Crystal & Symmetry & System & Method & Remark & net magnetic moment μ [μB per atom] & lab value \\
\hline
hexagonal iron germanide & - & +1.5% [0001] uniaxial strain & r2SCAN-L & - & 0.9 & unstrained FeGe (B20, P213): saturation moment per atom 0.5 μB (bulk, field-saturated helimagnet) \\
AlB2-type chromium diboride & P6/mmm, hexagonal & +1.5% (0001) biaxial strain & PBEsol+SOC & - & 0.1 & - \\
Ti$_4$TaCrGe$_4$ & P3m1, trigonal & - & PBEsol & - & 0.3 & - \\
CaYCo & Cmcm, orthorhombic & AFM stacking of FM (001) layers & PBEsol & - & 0.0 & - \\
MoAg$_4$ & I4/m, tetragonal & - & PBEsol+SOC & - & 0.5 & - \\
ReNiSn & P-43m & at 20 GPa & PBEsol & - & 0.0 & - \\
L10 NiFe & - & [100]–[001] shear strain: +2.25% & OFR2 & - & 1.6 & unstrained Fe0.5Ni0.5 (alloy, Fm-3m): saturation moment per atom 1.65 μB (magnetisation) \\
W2MoNi & Fm-3m & on the lattice of Ti2MoNi & PBEsol & - & 0.0 & - \\
Y2MnRu2 & Immm & - & r2SCAN+rVV10 & - & 0.7 & - \\
MnGaAl & P4$_2$/mmc, tetragonal & - & r2SCAN+SOC & - & 0.7 & - \\
Hf$_2$CrMoN$_2$ & Amm2, orthorhombic & - & PBEsol & doubtful & 0.1 & - \\
CoPt$_2$Cu$_2$ & P-3m1, trigonal & fixed CoNi$_2$Cu$_2$ cell & PBEsol & - & 0.4 & - \\